Simulation summary

MnPd (P4/mmm), under 3 GPa pressure; HSE06 (remark: not the ground state); volume: 15 Å³ per atom; vs expt.: MnPd (P4/mmm) at ambient pressure: volume 14.84 Å³/atom (diffraction)
TiPd₂ (I4/mmm), under 5 GPa pressure; PBEsol; volume: 15 Å³ per atom
Ir7Pt (Fmm2), -3% uniaxial strain along [001]; r²SCAN; volume: 14 Å³ per atom
Ca₂Ni₆SnC (R-3m); MACE-MPA-0 (machine-learned potential); volume: 15 Å³ per atom
In₂ZnN (Cmcm), uniaxial strain ε = +3% along [100]; MACE-MPA-0 (machine-learned potential); volume: 18 Å³ per atom
C₂H₆Cd (P2₁/c), under 2 GPa pressure; PET-OMat-S+D3(BJ) (machine-learned potential); volume: 9 Å³ per atom; vs expt.: C2H6Cd (P21/c) at ambient pressure: volume 11.16 Å³/atom (150 K, diffraction)
TaV₃B₄ (Pm); PBEsol; volume: 10 Å³ per atom
Mn₅Pt (Cmmm); r²SCAN; volume: 15 Å³ per atom
MnZn₁₂ (Im-3); SevenNet-l3i5 (machine-learned potential); volume: 15 Å³ per atom
platinum (R-3m), (0001) plane strained biaxially by -1%; TM; volume: 15 Å³ per atom; vs expt.: unstrained Pt (Fm-3m): volume 15.08 Å³/atom (diffraction)
W3Mo3Pt2 (P-4m2), -1.2% biaxial strain in the (001) plane; PET-OMat-S (machine-learned potential); volume: 16 Å³ per atom
ZrNbAl₆ (Amm2); r²SCAN; volume: 16 Å³ per atom